DFT results

Compound; Space group; Case; Method; Remark; Result; measured
PdCu4In; F-43m; -; MACE-MPA-0 (machine-learned potential); -; bulk modulus 114 GPa; -
ScMn2P2; I4/mmm; -; BLYP; -; "density of states within about 0.2 eV of the Fermi level 0.762 states/eV per atom; spin polarisation near the Fermi level -34.28 %; largest spin moment on one atom 0.845 μB"; -
Cu4O3; I4_1/amd; -1.6% biaxial strain in the (110) plane; CHGNet 0.3.0 (machine-learned potential); -; volume 12.3 Å³ per atom; unstrained Cu4O3 (I41/amd): volume = 12.09 Å³/atom (diffraction)
SnPt2SSe5; Cm; -; rev-vdW-DF2; -; energy of formation -0.40 eV per atom; -
ScB4Sb5; I-4; -; hybrid DFT (HSE06); -; mean electron mass 0.75 electron masses; -
Sc6WO12; R-3; at 4.5 GPa; DFT-PBEsol; -; hole mass (harmonic mean over directions) 1.160 m_e; -
Zr2TaNi4Si4; Imm2; -; DFT-PBEsol; -; energy of formation -0.87 eV per atom; -
Cr2Ni2AgAu3; Fmmm; -; hybrid DFT (HSE06); doubtful; energy of formation -0.07 eV per atom; -
Fe2TeS6; P4_2/mnm; at 20 GPa; DFT (r2SCAN); -; volume 15.7 Å³ per atom; -
MnPtNiGa; F-43m; at 8 GPa; DFT (r2SCAN); -; net moment 1.11 μB per atom; -
Zr2PdNiCu2In2; P-4m2; -; optPBE-vdW; -; energy of formation -0.40 eV per atom; -
LaCo2; Fd-3m; spins ferromagnetic; vdW-DF-C09; -; "density of states within about 0.2 eV of the Fermi level 1.433 states/eV per atom; largest spin moment on one atom 0.021 μB"; -
ErTiSi; P4/nmm; +2.4% biaxial strain in the (110) plane; HSEsol; -; calculated band gap 0.00 eV; -
GdLa3O; P4/mmm; -; DFT-PBEsol; -; volume 26.3 Å³ per atom; -
Zr3TaGa2C2; P-3m1; -; OFR2; -; density of states within about 0.4 eV of the Fermi level 0.344 states/eV per atom; -
Cs2O8IBr; I-4m2; -; DFT (r2SCAN); -; volume 21.1 Å³ per atom; -
Cu3AgTiTe4; I222; -; DFT (r2SCAN); -; "lattice constant a 5.997 Å; lattice constant b 6.235 Å; lattice constant c 12.01 Å; density 6.336 g/cm³; mean distance to the nearest neighbour 2.588 Å; shortest distance from Ti to its first shell of neighbours 2.674 Å"; -
Sc3Hf2TaCo6; Cmmm; -; r2SCAN+rVV10; -; "density of states within about 0.4 eV of the Fermi level 0.404 states/eV per atom; spin polarisation near the Fermi level 64.15 %; largest spin moment on one atom 1.258 μB"; -
MoRu3Ni2; Amm2; +2% uniaxial strain along [100]; r2SCAN+rVV10; -; volume 13.0 Å³ per atom; -
Ba3ZnAs2O; P4/mmm; at 1 GPa; DFT-PBEsol; -; volume 31.3 Å³ per atom; -
CeCu3B2; P6/mmm; -; PET-OMat-S (machine-learned potential); -; "elastic constant C44 103.5 GPa; Poisson's ratio (Hill average) 0.288; longitudinal speed of sound in a polycrystal 5.479 km/s; transverse speed of sound in a polycrystal 2.992 km/s; elastic Debye temperature 429.5 K"; -
InSn2; I4/mmm; -; hybrid DFT (HSE06); doubtful: it relaxed to a cell whose proportions differ from the given one's by over 8%; elastic constant C44 18.79 GPa; -
Ta3In2S6; R32; -; hybrid DFT (HSE06); doubtful: it relaxed to a cell whose proportions differ from the given one's by over 8%; volume 22.8 Å³ per atom; -
Au6InSn; Cmmm; -; DFT (r2SCAN); -; energy of formation -0.07 eV per atom; -
Hf2ZrVN4; Pmmm; at 12 GPa; hybrid DFT (HSE06); -; "density of states within about 0.2 eV of the Fermi level 0.183 states/eV per atom; spin polarisation near the Fermi level -18.50 %; largest spin moment on one atom 2.024 μB"; -
Mg2In3MnS8; R-3m; -; SevenNet-l3i5 (machine-learned potential); -; energy of formation -0.79 eV per atom; -
Cd3HgSe4; Pmm2; -; mBEEF; -; hole mass (harmonic mean over directions) 0.216 m_e; -
BaNbSbO6; P312; -; MS2; -; hole mass (harmonic mean over directions) 2.298 m_e; -
CaInSbSe; R3m; -; SevenNet-l3i5 (machine-learned potential); -; "elastic constant C44 0.34 GPa; Poisson's ratio (Hill average) 0.444"; -
BaGe4O9; P321; +1.6% biaxial strain in the (11-20) plane; HSE03; -; calculated smallest direct gap 4.830 eV; -
Ca2Rh3Zn; R-3m; -1% uniaxial strain along [0001]; DFT-PBEsol; -; volume 17.2 Å³ per atom; -
NaCuHgSnTe4; I-4; -; SevenNet-0 (machine-learned potential); -; bulk modulus 29 GPa; -